Computed values

Compound  Symmetry  Case  Theory  Remark  Result  measured
SrSnS3  Pnma  neutral Sn antisite on the S site (Sn(S)) (next to 1 Sn), pure-element reservoirs, 40-atom supercell  DFT-PBEsol  -  energy of formation 3.31 eV  -
TaMoSSe3  P3m1  As substituting for Se (site 2 of 3), under +1% of biaxial strain in the (0001) plane, 16.7% As  rev-vdW-DF2  -  density of states within about 0.4 eV of the Fermi energy 0.496 states/eV per atom  -
ordered Rb0.5K0.5Cl  P4/mmm  substitutional Ba on the K site (Ba(K)), 1-in-8 replacement  SevenNet-0 (machine-learned potential)  -  ΔE_sub -1.75 eV  -
ordered Ge0.4Si0.6(110)  C2/m  7.7 Å film with H-terminated surfaces  RPBE  -  ionisation energy 4.76 eV  -
NaCl-type LaSb(110)  -  6.8 Å thin film  DFT-PBE  doubtful: it includes the strain energy of another functional's geometry  surface energy γ 0.96 J/m^2  -
SnGeO4  Pnc2  neutral Ge-on-Sn antisite, 24-atom cell, from the pure elements  MACE-MPA-0 (machine-learned potential)  -  energy of formation 0.35 eV  -
ordered Hf0.8Ti0.2N  I4/mmm  -  DFT (r2SCAN)  -  density of states within about 0.4 eV of the Fermi energy 0.327 states/eV per atom  -
In2Al8P5Sb4As  Cm  -  HSE06@PBE  -  calculated electronic band gap 1.15 eV  -
Ge2SiN4  P21/m  C substituting for N (site 3 of 4), 1 in 16  SevenNet-0 (machine-learned potential)  -  ΔE_sub 2.70 eV  -
monoclinic InNbO4(001)  -  7.7 Å thin film  DFT (LDA)  -  ionisation energy 6.71 eV  -
Ba2CuO3(010)  Immm  4.1 Å thin film  PBE+D3(BJ)  -  work function Φ 2.91 eV  -
CdAsSe3  R-3  -  r2SCAN+D3(BJ)  -  V/N 25.7 Å³ per atom  -
Mg2ZnO3  P-3m1  substitutional Cd on the Zn site (Cd(Zn)), 1-in-6 replacement  vdW-DF-C09  doubtful: it includes the strain energy of another functional's geometry  ΔE_sub 1.13 eV  -
MnP-type PdSi  -  -  DFT-PBEsol  -  unit-cell parameter a 5.544 Å; b 3.447 Å; length of lattice vector c 6.087 Å; ρ_calc 7.680 g/cm3; ⟨d_NN⟩ 2.431 Å; shortest nearest-neighbor distance 2.431 Å  a = 5.599, b = 3.381, c = 6.133 Å (diffraction, on the paper's own axes), density 7.69 g/cm³
Ag6InSn  P4/mmm  neutral In vacancy (V(In)), pure-element reservoirs, 32-atom supercell  r2SCAN+D3(BJ)  doubtful: it includes the strain energy of another functional's geometry  energy of formation 1.16 eV  -
TaNbAs3P  Cm  -  LDA (VWN)  doubtful: it includes the strain energy of another functional's geometry  ΔH_mix relative to Nb2As3P (C2/m) and Ta2As3P (C2/m) -0.341 meV atom⁻¹  -
alpha-GeS  -  freestanding sheet, number of layers: 1  DFT-PBE  doubtful  directionally averaged hole effective mass (harmonic mean) 0.756 m0  -
B2 AlFe(110)  -  4.0 Å thin film  DFT-PBEsol  -  surface energy γ 2.02 J/m^2  -
CdPb3Sn2S6  Pm  -  DFT-PBE  -  mean separation ⟨d⟩ between cadmium and its 6 closest neighbors 2.840 Å  -
YScInN3(010)  Imm2  4.7 Å thin film  DFT-PBEsol  -  ionisation energy 3.87 eV  -
In2PAs  P3m1  (11-20) surface, 6.3 Å film  PBE0@PBE  -  electron affinity (EA) 3.69 eV  -
AuIn2Sb2  P-1  -  rSCAN  -  density of states within about 0.4 eV of the Fermi energy 0.357 states/eV per atom  -
Ta2W2Mo(110)  I4mm  9.1 Å thin film  EAM (force field)  -  surface energy γ 2.22 J/m^2  -
MAX-phase Ti2CGe  -  neutral Ti vacancy (V(Ti)), supercell of 32 atoms  DFT (r2SCAN)  -  density of states within about 0.4 eV of the Fermi energy 0.350 states/eV per atom  -
Ca3PbF8  Pm-3m  neutral F vacancy (V(F)), supercell of 24 atoms  DFT-PBE  -  average nearest-neighbor outward relaxation at the defect site -0.041 Å; greatest distance moved by any host atom 0.323 Å  -
fluorite-type SrF2(110)  -  10.2 Å thin film  PW91  doubtful: it includes the strain energy of another functional's geometry  surface energy γ 0.53 J/m^2  SrF2 (fluorite, Fm-3m): surface energy 0.42 J/m² (controlled cleavage)
In6As5Sb  Pm  neutral In vacancy (V(In)) (site 5 of 6), supercell of 24 atoms  DFT-PBE  -  calculated HOMO-LUMO gap 0.000 eV  -
Li2AgAl(110)  F-43m  11.0 Å thin film  DFT-PBE  -  work function Φ 3.78 eV  -
vacancy-ordered double perovskite Rb2PtCl6  Fm-3m  -  GW (G0W0 from PBE)  -  calculated electronic band gap 4.15 eV  -
ordered Zr0.25Ti0.75  Imm2  -  WC  doubtful: it includes the strain energy of another functional's geometry  alloy formation energy referenced to the P63/mmc phases of zirconium and titanium 52.87 meV atom⁻¹  -
ThAu2  P6/mmm  neutral Au-on-Th antisite, 36-atom cell  DFT (r2SCAN)  -  average nearest-neighbor outward relaxation at the defect site -0.020 Å; greatest distance moved by any host atom 0.167 Å  -
ordered AlSe0.625S0.375  P3m1  neutral Al vacancy (V(Al)) (site 3 of 8), supercell of 48 atoms  PBE+D3(BJ)  -  average nearest-neighbor outward relaxation at the defect site -0.684 Å; greatest distance moved by any host atom 1.211 Å  -